{"compound": "V2Sn3S6Se4", "space_group": "P3m1", "system": "+1% [11-20] uniaxial strain", "method": "rev-vdW-DF2", "volume [Å³ per atom]": 22.2}
{"compound": "BaYBS4", "space_group": "C2/m", "method": "HSE", "computed band gap [eV]": 2.55}
{"compound": "Ca3SiO", "space_group": "Imma", "method": "GW (G0W0 from r2SCAN)", "computed smallest direct gap [eV]": 0.959, "measured": "band gap 0.87 eV (powder, diffuse reflectance)"}
{"compound": "SnSi4", "space_group": "Imm2", "method": "GGA-PBEsol", "shear modulus (Hill average) [GPa]": 49.17, "Young's modulus (Hill average) [GPa]": 121.9, "Poisson's ratio (Hill average)": 0.240, "Vickers hardness (empirical estimate) [GPa]": 7.424, "longitudinal speed of sound in a polycrystal [km/s]": 6.493, "transverse speed of sound in a polycrystal [km/s]": 3.799}
{"compound": "Ba2HFBr2", "space_group": "P-4m2", "method": "r²SCAN", "formation energy [eV per atom]": -2.62}
{"compound": "MgZn2O3", "space_group": "P-3m1", "method": "MACE-MPA-0 (machine-learned potential)", "volume [Å³ per atom]": 10.0}
{"compound": "B2 PdAl", "system": "biaxial ε∥ = -0.8%, (001) plane", "method": "optB88-vdW", "remark": "doubtful: the k-mesh, or the interpolation on it, may be too coarse", "energy relative to the unstrained cell [meV/atom]": 0.121, "mean in-plane stress, positive in tension [GPa]": -0.632}
{"compound": "Fe3Co4Ge2", "space_group": "P-3m1", "method": "GGA-PBEsol", "volume [Å³ per atom]": 11.2}
{"compound": "Cr4Ru", "space_group": "I4/m", "system": "-3% biaxial strain in the (100) plane, other dimensions held", "method": "r²SCAN", "mean distance to the nearest neighbour [Å]": 2.382, "shortest distance from Ru to its first shell of neighbours [Å]": 2.492, "longest distance from Ru to its first shell of neighbours [Å]": 2.762}
{"compound": "Cd7STe6", "space_group": "I-4m2", "method": "Stillinger-Weber (force field)", "volume [Å³ per atom]": 32.6}
{"compound": "Be4CdSnS6", "space_group": "P2/m", "method": "GGA-PBEsol", "elastic Debye temperature [K]": 435.9}
{"compound": "HBr phase III", "space_group": "Cmc21", "method": "rev-vdW-DF2", "volume [Å³ per atom]": 21.9, "measured": "volume 23.36 Å³/atom (diffraction)"}
{"compound": "Ta6AlGaP", "space_group": "P-6", "system": "in the Zr6AlGaP lattice", "method": "GGA-PBEsol", "density of states within about 0.2 eV of the Fermi level [states/eV per atom]": 0.660}
{"compound": "MnFePtCo", "space_group": "Imm2", "method": "optB88-vdW", "net magnetic moment [μB per atom]": 0.00}
{"compound": "SrBa3Au4", "space_group": "P3m1", "system": "in the SrCa3Au4 lattice", "method": "PET-OMAD-S (machine-learned potential)", "elastic constant C44 [GPa]": 17.46, "Poisson's ratio (Hill average)": 0.317, "longitudinal speed of sound in a polycrystal [km/s]": 2.080, "transverse speed of sound in a polycrystal [km/s]": 1.078, "elastic Debye temperature [K]": 117.1}
{"compound": "L12 Pd3Sn", "space_group": "Pm-3m", "system": "+3% biaxial strain parallel to (111), zero out-of-plane strain", "method": "r²SCAN", "computed band gap [eV]": 0.00}
{"compound": "Mg2Sc2Li", "space_group": "I4/mmm", "system": "in the Mg2Sc2Cu lattice", "method": "GGA-PBEsol", "density of states within about 0.2 eV of the Fermi level [states/eV per atom]": 1.090, "shear modulus (Hill average) [GPa]": 27.69, "Young's modulus (Hill average) [GPa]": 71.08, "elastic constant C11 [GPa]": 81.89, "elastic constant C12 [GPa]": 35.40, "elastic constant C13 [GPa]": 48.78}
{"compound": "Zr2CrWTa4C8", "space_group": "P-1", "system": "biaxial ε∥ = -1.5%, (001) plane", "method": "GGA-PBEsol", "net magnetic moment [μB per atom]": 0.09}
{"compound": "Ba2FeBiO6", "space_group": "Fm-3m", "method": "MACE-MPA-0 (machine-learned potential)", "remark": "not the ground state", "bulk modulus [GPa]": 115}
{"compound": "Al5As4Sb", "space_group": "R-3m", "method": "PET-OMAD-S (machine-learned potential)", "bulk modulus [GPa]": 75}
{"compound": "C8H26Al2N4", "space_group": "P-1", "method": "r2SCAN+D4", "remark": "doubtful: the cell isn't fully relaxed", "hole mass (harmonic mean over directions) [m_e]": 2.987}
{"compound": "NbTiMoS6", "space_group": "P3m1", "method": "HSE", "remark": "doubtful: it includes the strain energy of another functional's geometry", "formation energy [eV per atom]": -1.10}
{"compound": "CuHg2GaSe3S", "space_group": "Cm", "method": "PET-OMat-S (machine-learned potential)", "bulk modulus [GPa]": 51}
{"compound": "Ta3Cu4", "space_group": "I4/mmm", "method": "MS-B86bl", "volume [Å³ per atom]": 14.3}